formula, symmetry, case, method, remark, result, measured
Rh2TiSn, I4/mmm, -, PBE, -, lattice constant a 4.145 Å; lattice constant c 7.382 Å, -
scheelite-type CaMoO4, I41/a, on the r2SCAN structure, DD-r2SCANH with spin-orbit coupling, -, calculated band gap 6.08 eV, "band gap = 4.5 eV (tetragonal scheelite, single crystal, optical absorption)"
Tl3TaS4, I-43m, -, PBEsol, -, lattice constant a 7.599 Å, a = 7.67 Å (diffraction)
alpha-cadmium sulfate, -, -, PBEsol, -, formation energy -1.44 eV/atom, formation enthalpy = -926.17 kJ/mol (298 K)
orthorhombic lithium thiogallate, -, geometry optimized with r2SCAN, GLLB-SC, -, calculated least direct gap 5.06 eV, band gap = 4.15 eV
C15 HfCo₂, -, -, "HSE06, corrected for spin-orbit coupling", -, formation energy -0.17 eV/atom, "formation enthalpy = -118.2 kJ/mol, or -0.4084 eV/atom (298 K, direct synthesis calorimetry)"
rock-salt thorium monocarbide, -, -, BLYP, -, volume 20.0 Å³/atom, -
strontium aluminate, No. 4, -, HSE06, -, lattice constant b 8.829 Å; cell angle β 93.53 degrees, "a = 8.444, b = 8.822, c = 5.16 Å (298 K, powder diffraction, on the paper's own axes)"
crednerite CuMnO₂, -, -, HSE06, -, spin moment of Mn 3.32 μB, "ordered moment = 3.03 μB (for Mn, 4 K, neutron powder diffraction)"
ZrO2, P42/nmc, -, r2SCAN+D3, -, volume 11.2 Å³/atom, volume = 11.13 Å³/atom (diffraction)
KAg2PS4, I-42m, -, BLYP, -, formation energy -0.51 eV/atom, -
NiAs-type PtSn, P63/mmc, -, PBEsol, -, lattice constant a 4.124 Å; lattice constant c 5.439 Å, "a = 4.1, c = 5.43 Å (NiAs type)"
hexagonal titanium diboride, -, -, HSE06, -, formation energy -1.15 eV/atom, "formation enthalpy = -323.8 kJ/mol, or -1.119 eV/atom (298 K)"
SrMgSnSe₄, No. 43, -, PBE, -, calculated least direct gap 1.81 eV, -
Co2FeSi, Fm-3m, -, "BEEF-vdW, with its ensemble's spread", -, formation energy -0.35 eV/atom, "formation enthalpy = -154 kJ/mol, or -0.398 eV/atom (powder, 298 K, high-temperature direct synthesis calorimetry)"
ZrSiO4, I41/amd, on the r2SCAN structure, PBEsol, "on the structure from r²SCAN, of the electrons alone, at long wavelengths", refractive index 2.05; birefringence 0.0533, "refractive index = 1.93 (zircon, at 589 nm, single value listed), size of the birefringence = 0.055 (zircon, at 589 nm)"
BaAl₄Se₇, No. 7, -, RPBE, -, formation energy -1.07 eV/atom, -
Ruddlesden-Popper Ba₃Zr₂S₇, No. 136, r2SCAN+rVV10 optimized structure, PBE0, -, calculated least direct gap 2.33 eV, "band gap = 1.28 eV (single crystal, 295 K, photoluminescence peak)"
titanium silicon carbide MAX phase, -, -, BEEF-vdW, -, lattice constant a 3.071 Å; lattice constant c 17.699 Å, a = 3.062 Å (hexagonal)
AlB2-type VB2, P6/mmm, -, r2SCAN0, -, bulk modulus 325 GPa, bulk modulus = 286 GPa
rhombohedral gallium fluoride, -, -, BLYP, -, volume 13.0 Å³/atom, "volume = 11.77 Å³/atom (293 K, diffraction)"
CoTiO3, R-3, -, B3LYP, without LO-TO splitting, highest zone-center phonon frequency 698 cm-1, "highest zone-centre phonon = 693 cm⁻¹ (ilmenite, single crystal, 300 K, polarized Raman scattering)"
SrHfO3, Pnma, on the r2SCAN structure, G0W0 from r2SCAN, -, calculated least direct gap 6.65 eV, "SrHfO3 (Pnma): band gap = 6.1 eV (film, spectroscopic ellipsometry)"
USi3, Pm-3m, -, SCAN, -, spin moment of U 0.00 μB, -
BaHgS2, Pmc21, on the r2SCAN+rVV10 structure, G0W0 from r2SCAN, -, calculated band gap 2.31 eV, -
KBaB₅O₉, No. 14, -, BEEF-vdW, -, calculated least direct gap 4.99 eV, -
K₂CuNbS₄, No. 70, -, PBE, -, volume 27.5 Å³/atom, volume = 26.50 Å³/atom (diffraction)
ytterbium hexaboride, No. 221, -, r²SCAN, -, formation energy -0.47 eV/atom, -
orthorhombic lithium thioindate, -, geometry optimized with r2SCAN, r2SCANh, -, calculated band gap 3.36 eV, "band gap = 3.57 eV (orthorhombic, direct)"
B20 manganese monosilicide, -, geometry optimized with r2SCAN, HSE06, -, calculated band gap 0.00 eV, "band gap = 0 eV (a metal, no gap)"
trirutile nickel tantalate, -, -, PBE0, -, formation energy -2.67 eV/atom, -
Ag₈GeS₆, No. 33, -, BEEF-vdW, it relaxed far from the starting structure, lattice constant a 15.510 Å; lattice constant b 7.711 Å; lattice constant c 10.847 Å, "a = 15.149, b = 7.476, c = 10.589 Å (diffraction, on the paper's own axes)"